Calculated properties

Task: estimate the DFT-PBEsol result for rutile SnO2.
Answer: unit cell dimension a 4.775 Å, lattice parameter c 3.221 Å, ρ 6.815 g/cm3, average nearest-neighbor distance ⟨dNN⟩ 2.069 Å, min. Sn–1NN distance 2.069 Å and d_max from Sn to its first coordination shell 2.074 Å
When it is measured, a = 4.737, c = 3.185 Å (tetragonal) and the density is 6950 kg/m³ (tetragonal, 293 K).

Q: What does DFT-PBEsol give for CuTlSe2 [I-42d]?
A: The unit cell dimension a is 5.846 Å, the lattice parameter c is 11.79 Å, the ρ is 7.022 g/cm3 and the average nearest-neighbor distance ⟨dNN⟩ is 2.468 Å.
Experiment gives CuTlSe2 (I-42d) a = 5.844, c = 11.65 Å (chalcopyrite, L.T., 298 K) and a density of 7.11 g/cm³ (chalcopyrite, L.T.).

Task: estimate the DFT-PBEsol result for zinc telluride (ZnTe) [F-43m].
Answer: unit cell dimension a 6.069 Å, ρ 5.735 g/cm3 and average nearest-neighbor distance ⟨dNN⟩ 2.628 Å
Measurements on it find a = 6.104 Å (sphalerite) and a density of 5.51 g/cm³ (cubic, 298 K).

Task: estimate the DFT-PBEsol result for AlBNP [P3m1] (-1.5% uniaxial strain along [1-100]).
Answer: unit cell dimension a 3.122 Å, lattice parameter c 5.315 Å, ρ 3.035 g/cm3, average nearest-neighbor distance ⟨dNN⟩ 1.759 Å, min. B–1NN distance 1.592 Å and d_max from B to its first coordination shell 1.592 Å

Q: What does DFT-PBEsol give for the Ru-Ir compound Ru2Ir [P-3m1]?
A: The unit cell dimension a is 2.677 Å, the lattice parameter c is 6.568 Å, the ρ is 16.06 g/cm3 and the average nearest-neighbor distance ⟨dNN⟩ is 2.645 Å.

Task: estimate the DFT-PBEsol result for hexagonal NiSe [P63/mmc].
Answer: unit cell dimension a 3.651 Å, lattice parameter c 5.098 Å, ρ 7.770 g/cm3 and average nearest-neighbor distance ⟨dNN⟩ 2.463 Å
Experimentally, it has a = 3.667, c = 5.341 Å (NiAs type) and a density of 7.2 g/cm³ (hexagonal, 298 K).

Q: What does DFT-PBEsol give for rock-salt ScS [Fm-3m] (at 4 GPa)?
A: The unit cell dimension a is 5.089 Å, the ρ is 3.881 g/cm3, the average nearest-neighbor distance ⟨dNN⟩ is 2.544 Å, the min. S–1NN distance is 2.544 Å, the d_max from S to its first coordination shell is 2.544 Å and the volume change is -3.308 %.
In the lab, ScS (Fm-3m) at ambient pressure shows a = 5.166 Å (diffraction) and a density of 3.59 g/cm³ (pycnometry).

Task: estimate the DFT-PBEsol result for antifluorite Na2Se (at 1 GPa).
Answer: unit cell dimension a 6.679 Å, ρ 2.785 g/cm3, average nearest-neighbor distance ⟨dNN⟩ 2.892 Å, min. Na–1NN distance 2.892 Å, d_max from Na to its first coordination shell 2.892 Å and volume change -3.540 %
When Na2Se (Fm-3m) at ambient pressure is measured, the density is 2.5 g/cm³. When Na2Se (antifluorite, Fm-3m) at ambient pressure is measured, a = 6.823 Å.